Calculated properties

When orthorhombic ZnAgPt<sub>2</sub> (Pmmm) ((100)-plane biaxial strain: +1%) is calculated with DFT-PBEsol, the density of states within about 0.2 eV of the Fermi level is 0.355 states/eV per atom, the mean Fermi velocity is 7.813 10⁵ m/s, the energy relative to the unstrained cell is 2.692 meV/atom and the mean in-plane stress, positive in tension is 2.790 GPa.
Experiment gives BAs (F-43m) a volume of 13.63 Å³/atom (diffraction). When hexagonal BAs (P6<sub>3</sub>/mmc) is calculated with revTPSS, the volume is 12.2 Å³/atom.
We ran GLLB-SC on hexagonal InGaO3 (P63/mmc) (-4.5% biaxial strain in the (11-20) plane, other dimensions held) and found that its electron effective mass is 0.30 m_e.
When trigonal GaInLu<sub>2</sub>Se<sub>6</sub> (P-3m1) is calculated with PET-MAD-S 1.6 (machine-learned potential) (remark: without LO-TO splitting), the highest zone-center phonon is 258 cm-1.
We ran CHGNet 0.3.0 (machine-learned potential) on tetragonal Pt<sub>2</sub>ThSi<sub>2</sub> (P4/nmm) ((001)-plane biaxial strain: -2%) and found that its energy relative to the unstrained cell is 3.704 meV/atom and its mean in-plane stress, positive in tension is -1.752 GPa.
We ran PET-OMat-S (machine-learned potential) on orthorhombic NbRuO<sub>4</sub> (Cmmm) and found that its volume is 11.5 Å³/atom.
We ran DFT-PBEsol on Li2CoMn3O8 (R3m) (+1% biaxial strain in the (0001) plane) and found that its strain normal to the (0001) plane is -0.808 %.
In experiments on ZnTe (P63mc), the band gap is 2.3 eV (nanostructure, micro-photoluminescence of single nanowires at room temperature). We ran GW (G0W0@PBE) on wurtzite ZnTe (under an applied pressure of 2 GPa) and found that its calculated band gap is 2.45 eV.
When ZrMo3Fe3Ge6 (Cmm2) (+3.6% shear strain between [010] and [100]) is calculated with DFT-PBE (remark: not the ground state), the calculated band gap is 0.00 eV.
When SnPb3Se2Te2 (C2/m) is calculated with PET-OMAD-S (machine-learned potential), the formation energy is -0.42 eV/atom.
When CaS3 (Pmm2) is calculated with DFT-PBE, the volume is 22.0 Å³/atom.
We ran PET-OMAD-S+D3(BJ) (machine-learned potential) on tetragonal ordered Ga<sub>0.75</sub>Al<sub>0.25</sub>P (P-4m2) and found that its shear modulus (Hill average) is 44.28 GPa, its Young's modulus (Hill average) is 113.2 GPa, its elastic constant C11 is 154.2 GPa, its elastic constant C12 is 35.43 GPa, its elastic constant C13 is 65.45 GPa and its elastic constant C33 is 124.2 GPa.